PBEsol run on Ta3V3B4 (P2/m), neutral V vacancy (6-fold site), 30-atom cell finished: density of states within about 0.4 eV of the Fermi energy = 0.466 states/eV per atom
r2SCAN run on ScAlN2 (P3m1, trigonal), Se dopant on a N site (site 2 of 6), 1 in every 18 substituted finished: substitution energy E_sub = 3.86 eV
PBEsol run on Ba3ZrTi2O9 (P-3m1), neutral O interstitial, 30-atom cell finished: calculated largest gap near E_F = 1.107 eV, calculated E_gap (HOMO-LUMO) = 1.107 eV
MACE-MPA-0 (machine-learned potential) run on Ta2O5 (Cmmm) finished: volume = 14.2 Å^3/atom [measured: Ta2O5 (Pmmm): volume 12.73 Å³/atom (diffraction)]
r2SCAN run on Sc2AlN3 (Immm, orthorhombic) finished: calculated largest gap near E_F = 0.915 eV, calculated E_gap (HOMO-LUMO) = 0.915 eV
PBE+D3(BJ) run on AlInB4N6 (Cm) finished: density of states within about 0.4 eV of the Fermi energy = 0.128 states/eV per atom
r2SCAN+D3(BJ) run on ScInAl2N4(11-20) slab (P3m1, trigonal), 5.0 Å slab finished: ionization potential (IP) = 4.86 eV
PET-OMat-S+D3(BJ) (machine-learned potential) run on BaSrO2 (R-3m), (11-20) surface, 5.7 Å film finished: surface energy σ = 1.28 J/m2
PBEsol run on FeB-type LaSi(010) slab (Pnma, orthorhombic), 5.9 Å slab finished: workfunction = 3.08 eV
PBE run on PdSe2 (Pa-3), (111) surface, 10.9 Å film finished: workfunction = 5.41 eV [measured: PdSe2 (puckered pentagonal layered, Pbca): work function 4.88 eV (film, 20 layers, Kelvin probe force microscopy)]
r2SCAN run on YAlSi (Cmcm, orthorhombic), neutral Si vacancy, calculated in a cell of 36 atoms finished: density of states within about 0.4 eV of the Fermi energy = 0.304 states/eV per atom
HSE06 run on Pb2SnSeTe2 (P-3m1, trigonal) finished: calculated bandgap = 0.72 eV
vdW-DF2 run on La3ScGa2Te9 (P31m) finished: calculated bandgap = 0.61 eV
r2SCAN run on WSiC2 (R3m, rhombohedral), N dopant on a C site (4-fold site), 1 in every 14 substituted finished: density of states within about 0.4 eV of the Fermi energy = 0.351 states/eV per atom
r2SCAN run on ScHf2Zr2AlN2 (P3m1, trigonal) finished: density of states within about 0.4 eV of the Fermi energy = 0.591 states/eV per atom
MACE-MPA-0 (machine-learned potential) run on LaCoSi(100) slab (P4/nmm, tetragonal), 4.0 Å slab finished: surface energy σ = 1.19 J/m2